Computed values

| Crystal | Space group | Case | Method | Result | experimental value |
|---|---|---|---|---|---|
| magnesium germanium nitride | No. 156 | - | DFT-HSE06 | computed smallest direct gap 1.427 eV | MgGeN2 (Pna21): band gap = 4.28 eV (film, optical transmittance) |
| antifluorite Rb2S | Fm-3m | at 2 GPa | DFT (LDA) | volume 32.8 Å³ per atom | Rb2S (Fm-3m) at ambient pressure: volume = 37.31 Å³/atom (diffraction) |
| PdLi₂O₂ | No. 71 | -0.75% uniaxial strain along [010] | MACE-MPA-0 (machine-learned potential) | volume 10.8 Å³ per atom | unstrained PdLi2O2 (Immm): volume = 10.41 Å³/atom (diffraction) |
| osmium | No. 194 | -1.6% biaxial strain in the (0001) plane | DFT-r2SCAN | density of states within about 0.2 eV of the Fermi level 0.555 states/eV per atom; mean Fermi velocity 8.506 10⁵ m/s; energy relative to the unstrained cell 22.11 meV/atom; mean in-plane stress, positive in tension -16.54 GPa | - |
| NaNO2 | Imm2 | +1% biaxial strain in the (010) plane, other dimensions held | DFT (LDA) | mean electron mass 2.52 electron masses | - |
| TaRuSb | F-43m | - | PET-OMAD-S (machine-learned potential) | volume 19.1 Å³ per atom | - |
| Cu2O | Pn-3m | - | HSE03 | computed band gap 1.83 eV | band gap = 2.06 eV (cuprite) |
| PdIn | No. 187 | - | DFT-PBEsol | volume 17.9 Å³ per atom | - |
| Cu₂CaSi₂ | No. 139 | - | DFT-PBE | density of states within about 0.2 eV of the Fermi level 0.305 states/eV per atom | - |
| pyrite-type rhodium diselenide | - | - | DFT-PBEsol | density 8.058 g/cm³; lattice constant a 5.991 Å; mean distance from the Rh site to its 6 nearest neighbours 2.485 Å | density = 8.012 g/cm³ (pyrite, powder, X-ray density), a = 5.964 Å (C2) |
| ordered ZnS₀.₅Se₀.₅ | No. 156 | -1.5% biaxial strain in the (0001) plane | DFT-PBEsol | bulk modulus 78 GPa | - |
| Li2CN2 | I4/mmm | - | DFT-PBEsol | volume 11.6 Å³ per atom | volume = 11.78 Å³/atom (diffraction) |
| Zn₂CdS₂Se | No. 119 | - | DFT-PBEsol | elastic constant C33 90.71 GPa; elastic constant C44 33.68 GPa; Poisson's ratio (Hill average) 0.335; longitudinal speed of sound in a polycrystal 4.584 km/s; transverse speed of sound in a polycrystal 2.281 km/s; elastic Debye temperature 271.8 K | - |
| HfTa2C3 | P-3m1 | - | DFT-PBEsol | energy of formation -0.82 eV per atom | - |
| B1 barium oxide | - | at 6 GPa | PET-OMAD-S (machine-learned potential) | shear modulus (Hill average) 41.40 GPa; Young's modulus (Hill average) 108.9 GPa; elastic constant C11 188.3 GPa; elastic constant C12 53.62 GPa; elastic constant C44 29.56 GPa; Poisson's ratio (Hill average) 0.316 | BaO (Fm-3m) at ambient pressure: shear modulus = 36.7 GPa, C11 = 125.7 GPa (single crystal, 293 K, ultrasonic), C12 = 48.1 GPa (single crystal, 293 K, ultrasonic), C44 = 34 GPa (single crystal, single-crystal ultrasonics); BaO (rock salt, Fm-3m) at ambient pressure: Poisson's ratio = 0.287 (296 K, adiabatic, Hill average of single-crystal constants, ultrasonic pulse) |
| B₂AsSb | No. 115 | - | DFT-PBE | computed smallest direct gap 0.969 eV | - |